DFT results

Crystal  Symmetry  Functional  Volume [Å³/atom]  observed
NaAu(IO3)4  C2  DFT (r2SCAN)  16.1  NaAu(IO3)4 (P1): volume 15.52 Å³/atom (293 K, diffraction)
RbBF4  F-43m  r²SCAN+rVV10  15.9  RbBF4 (Pnma): volume 15.61 Å³/atom (diffraction)
orthorhombic GeSe  -  vdW-DF-cx  22.4  volume 22.91 Å³/atom (diffraction)
Ba2BiN  Cmcm  r²SCAN+rVV10  30.4  -
KInBr2  P4/mmm  r²SCAN+rVV10  35.0  -
BaMgSe2  Cmc2_1  r²SCAN+rVV10  29.4  -
Hf3InC2 MAX phase  -  r²SCAN+rVV10  15.8  -
Zr3O  R-3c  r²SCAN+rVV10  17.8  volume 17.83 Å³/atom (diffraction)
PrOs2  Fd-3m  DFT (r2SCAN)  19.0  volume 18.75 Å³/atom (diffraction)
MgC2  P4_2/mnm  DFT (r2SCAN)  12.7  -
LiMgPdCu  F-43m  DFT (r2SCAN)  14.2  -
LaRhAs  I4_1md  DFT (r2SCAN)  22.0  volume 21.84 Å³/atom (diffraction)
SrLaScO4  Cmc21  DFT (r2SCAN)  14.8  -
Rb2Hf2SnO7  P-1  DFT (r2SCAN)  17.3  -
AlRhV2O8  Cm  DFT (r2SCAN)  11.2  -
Zr2RuN2  I4/mmm  DFT (r2SCAN)  12.6  -